DFT results

According to PBEsol, SnIrCa (P4/nmm, no. 129) (under biaxial strain of +3% in the (001) plane) has a lowest ω$_{opt}$(Γ) (< 0 if imaginary) of 75.79 cm-1.
At the PBEsol+DMFT level, B11 AuTi shows a highest long-lived on-site d-electron moment in the paramagnetic (PM) phase of 0.055 μ_B, a maximum instantaneous local moment of a d shell of 1.657 μ_B and a QP mass enhancement of 1.147.
At the PET-OMAD-S (machine-learned potential) level, ordered Mg$_{0.75}$Zn$_{0.25}$O (C2/m, no. 12) (under biaxial strain of -0.75% in the (100) plane) shows a volume of 9.4 Å³ per atom.
According to MS-B86bl, ordered Sr$_{0.5}$Ca$_{0.5}$Ag (P4/mmm, no. 123) has a formation energy per atom of -0.26 eV atom⁻¹.
At the PBEsol level, MgZrIrIn (F-43m) (+1.5% biaxial strain in the (001) plane) shows a volume of 17.7 Å³ per atom.
At the optPBE-vdW level, GeSbSe3 (R-3) shows a volume of 28.4 Å³ per atom.
According to r2SCAN, CeSnO4 (P4/mmm) has a volume of 12.2 Å³ per atom.
At the PET-MAD-S 1.6+D3(BJ) (machine-learned potential) level, ordered GaTe$_{0.25}$S$_{0.75}$ (P3m1, no. 156) shows a volume of 23.4 Å³ per atom.
According to r2SCAN, LaHfNbO6 (P-31c) (+1% biaxial strain in the (0001) plane, other dimensions held) (remark: without LO-TO splitting) has a highest optical phonon frequency at Γ of 706 cm-1.
At the BLYP level, Rb$_{3}$BrI$_{2}$ (P$\bar{3}$m1, no. 164) (remark: without LO-TO splitting) shows a highest optical phonon frequency at Γ of 94 cm-1.
At the DSH level, WY$_{2}$N$_{4}$ (Fddd, no. 70) (in the La$_{2}$WN$_{4}$ lattice) shows a calculated electronic band gap of 2.73 eV.
According to SOGGA, tetragonal Li2RbPS4 (I-42m, No. 121) has a lowest ω$_{opt}$(Γ) (< 0 if imaginary) of 63.69 cm-1, an average electronic part of the relative permittivity of 4.268, a n$_{avg}$ (long-wavelength limit, mean over directions) of 2.066 and a Δn (n$_{e}$ − n$_{o}$) of 0.011.
According to PBEsol, TiCr3N4 (Pm-3m) (remark: not the ground state) has a bulk elastic modulus of 270 GPa.
At the BEEF-vdW level, In4As2NP (Cm) (+3% uniaxial strain along [001]) (remark: without LO-TO splitting) shows a highest optical phonon frequency at Γ of 405 cm-1.
According to r2SCAN, InAgAu$_{2}$Cu (P3m1, no. 156) has a lowest ω$_{opt}$(Γ) (< 0 if imaginary) of 45.32 cm-1.
According to PBEsol, magnesium boronitride (Mg$_{3}$BN$_{3}$) (P6$_{3}$/m, no. 176) has a volume of 10.1 Å³ per atom. Experimentally, Mg3BN3 (P63/mmc) has a volume of 12.46 Å³/atom (diffraction).